DFT results

When Ta2Ir (I4/mmm, tetragonal) (+1% uniaxial deformation along [001]) is calculated with PET-MAD-S 1.6 (machine-learned potential), the volume per atom is 17 Å3/atom.
When Pb6S2SeTe3 (C2/m, monoclinic) is calculated with PET-OMat-S (machine-learned potential), the volume per atom is 32 Å3/atom.
We ran r²SCAN on MoTi4N5 (I4/mmm, tetragonal) and found that its volume per atom is 10 Å3/atom.
When Fe2Pb (P-3m1, trigonal) is calculated with GGA-PBEsol, the volume per atom is 15 Å3/atom.
When La2FeRu2Ni (C2/m, monoclinic) is calculated with optPBE-vdW, the volume per atom is 18 Å3/atom.
We ran PET-OMat-S (machine-learned potential) on Ba2In7Sn (P-4m2, tetragonal) and found that its volume per atom is 32 Å3/atom.
We ran r2SCAN+D3(BJ) on Pt5S3Se6Te (P3m1, trigonal) ((0001)-plane biaxial strain: +0.75%) and found that its volume per atom is 20 Å3/atom.
We ran r²SCAN on TiAl2 (Cmmm) (at 4.5 GPa) and found that its volume per atom is 15 Å3/atom. Measurements on TiAl2 (Cmmm) at ambient pressure find a volume of 16.09 Å³/atom (diffraction).
We ran GGA-PBEsol on Sn2CdBi2 (I4/mmm, tetragonal) and found that its volume per atom is 29 Å3/atom.
We ran r2SCAN+rVV10 on VRh3 (Pm-3m) (-1.6% biaxial strain in the (001) plane) and found that its volume per atom is 13 Å3/atom. In the lab, unstrained VRh3 (Pm-3m) shows a volume of 13.66 Å³/atom (diffraction).
When Sr2Si3 (Cmcm, orthorhombic) ((001)-plane biaxial strain: -2.4%) is calculated with GGA-PBEsol, the volume per atom is 23 Å3/atom.
When HfScRu (Pmmm) (+0.75% uniaxial strain along [010]) is calculated with MACE-MPA-0 (machine-learned potential), the volume per atom is 19 Å3/atom.
We ran GGA-PBEsol on Ge3Si3N8 (R3, rhombohedral) (-3% uniaxial deformation along [0001]) and found that its volume per atom is 10 Å3/atom.
When Fe2PtCo2NiGa2 (P-4m2, tetragonal) is calculated with SevenNet-l3i5 (machine-learned potential), the volume per atom is 13 Å3/atom.
When C7H9NO2Se (P1, triclinic) is calculated with rVV10, the volume per atom is 10 Å3/atom.
When C18H10Br2N2 (P2_1/c, monoclinic) is calculated with r2SCAN+D3(BJ), the volume per atom is 10 Å3/atom.
We ran PET-OMat-S (machine-learned potential) on CdMn3Se2Te2 (R3m, rhombohedral) (2 GPa) (remark: not the ground state) and found that its volume per atom is 28 Å3/atom.
We ran OFR2 on In3Ag2Co2Sb3 (P3m1, trigonal) and found that its volume per atom is 21 Å3/atom.
When C6H21BN3P (Cc, monoclinic) is calculated with HSE06+D3(BJ), the volume per atom is 8 Å3/atom. As measured, C6H21BN3P (Cc) has a volume of 8.66 Å³/atom (158 K, diffraction).
We ran GGA-PBEsol on Co5Pd2Ni5 (C2/m) (-1% biaxial strain in the (010) plane) and found that its volume per atom is 11 Å3/atom.
We ran r²SCAN on AgBi (P6_3/mmc, hexagonal) and found that its volume per atom is 26 Å3/atom.
When Cd2Zn3S2Te3 (R3m, rhombohedral) ((0001)-plane biaxial strain: -1%) is calculated with HSE, the volume per atom is 27 Å3/atom.
When IrGe2 (Fm-3m, cubic) is calculated with BEEF-vdW, the volume per atom is 18 Å3/atom.
We ran PET-OMat-S (machine-learned potential) on Ta7Cu6 (R-3m, rhombohedral) and found that its volume per atom is 15 Å3/atom.
When Fe14CoNi (I4/mmm, tetragonal) ((001)-plane biaxial strain: -1%) is calculated with MACE-MPA-0 (machine-learned potential), the volume per atom is 12 Å3/atom.
We ran PET-OMat-S (machine-learned potential) on BaSrCaFeO6 (P4/nmm, tetragonal) and found that its volume per atom is 14 Å3/atom.
When Ir4Bi4TeS3 (R3, rhombohedral) is calculated with MS-B86bl, the volume per atom is 21 Å3/atom.
When CsCl-type TiRu is calculated with HISS, the volume per atom is 14 Å3/atom. In experiments on it, the volume is 14.47 Å³/atom (diffraction).
We ran r²SCAN on Pb5STe2Se2 (Imm2, orthorhombic) (+0.5% uniaxial deformation along [010]) and found that its volume per atom is 31 Å3/atom.
When Cu4LiAl (C2/m, monoclinic) (+2% uniaxial deformation along [001]) is calculated with HISS (remark: doubtful: it relaxed to a cell whose proportions differ from the given one's by over 8%), the volume per atom is 13 Å3/atom.
When Ag2ZnSc2S5 (Cm) is calculated with PET-MAD-S 1.6 (machine-learned potential), the volume per atom is 23 Å3/atom.
We ran GFN1-xTB (tight binding) on SnGeSi6 (P1, triclinic) and found that its volume per atom is 23 Å3/atom.